First-principles data

[HSE] CsHgN3O6 (R3), -4.5% biaxial strain in the (0001) plane, other dimensions held: computed minimum direct band gap = 3.874 eV, strain-induced change in total energy = 17.30 meV atom⁻¹, direction-averaged in-plane stress σip (positive for tension) = -3.849 GPa
[GLLB-SC] alpha-CsReO4 (I41/amd): computed minimum direct band gap = 6.692 eV
[HSE] double perovskite NaBa2O6I: computed minimum direct band gap = 4.562 eV
[r²SCAN] 3R-GaSe: computed minimum direct band gap = 1.498 eV; vs experiment: band gap 2.0 eV
[GGA-PBEsol] In2TaNbO8 (P2): computed minimum direct band gap = 3.544 eV
[HSE] In3Al4As6Sb (Imm2), on the lattice of Ga3Al4As6Sb: computed minimum direct band gap = 1.416 eV
[HSE06+D3] As4Te3S3 (Cm): computed minimum direct band gap = 1.376 eV
[HSE] LaAlS3 (R-3c), +3% uniaxial strain along [1-100] (remark: doubtful: the cells may differ in a second way, such as a distortion that only some of them made, so their differences needn't come from the stated change): computed minimum direct band gap = 2.205 eV
[r²SCAN] SrPbO3 (Imma), in the unit cell of SrPtO3: computed minimum direct band gap = 1.198 eV; vs experiment: unstrained SrPbO3 (Pnma): band gap 1.76 eV (optical)
[HSE06+D3(BJ)] ZrTi3S8 (R-3m): computed minimum direct band gap = 0.563 eV, directionally averaged hole effective mass (harmonic mean) = 0.264 mₑ, Voigt–Reuss–Hill shear modulus = 25.02 GPa, Hill Young's modulus EH = 64.16 GPa, elastic constant C11 = 162.4 GPa, elastic constant C12 = 32.24 GPa
[HSE] Mo2VReTe8 (Imm2), +2% biaxial strain in the (010) plane, other dimensions held: computed minimum direct band gap = 1.022 eV
[DD-r2SCANH] K4NiPdS4 (C2/m), -3.6% biaxial strain in (001), no Poisson relaxation: computed minimum direct band gap = 3.130 eV
[HSE06+D3(BJ)] C8H8N2O2 (C2/c), at 1.5 gigapascals: computed minimum direct band gap = 3.638 eV, directionally averaged hole effective mass (harmonic mean) = 3.111 mₑ
[B3PW91] InGaWO6 (P-31c), -1.5% strain along [0001], no Poisson relaxation: computed minimum direct band gap = 4.615 eV
[rVV10] C14H16N2Se6 (P-1), at 4 gigapascals: computed minimum direct band gap = 1.001 eV
[GW (G0W0@r2SCAN)] YCu2BiO2Se2 (Cmm2), at 15 gigapascals: computed minimum direct band gap = 2.397 eV
[sX-LDA] C15H26O3S (P1): computed minimum direct band gap = 5.504 eV
[HSE] FeRu3Al12 (Amm2), under biaxial strain of -0.75% in the (001) plane: computed minimum direct band gap = 1.152 eV
[PBE0] Ca4Mg2As2BiSb (Cm), -0.5% uniaxial strain parallel to [001]: computed minimum direct band gap = 2.330 eV
[HSE06@PBE] Mg3ZnO4 (Pmmm): computed minimum direct band gap = 5.419 eV
[GLLB-SC] Ba2Li2STeF2 (P4mm): computed minimum direct band gap = 4.942 eV
[HSE] Mo2O2ICl7 (P1), under biaxial strain of +0.75% in the (100) plane: computed minimum direct band gap = 1.280 eV
[HSE] MgTiCl6 (R-3): computed minimum direct band gap = 3.280 eV, Voigt–Reuss–Hill shear modulus = 20.11 GPa, Hill Young's modulus EH = 46.82 GPa, elastic constant C11 = 42.69 GPa, elastic constant C12 = 2.54 GPa, elastic constant C13 = 16.49 GPa
[HSE06+D3] COS (R3m), at 6 gigapascals: computed minimum direct band gap = 5.498 eV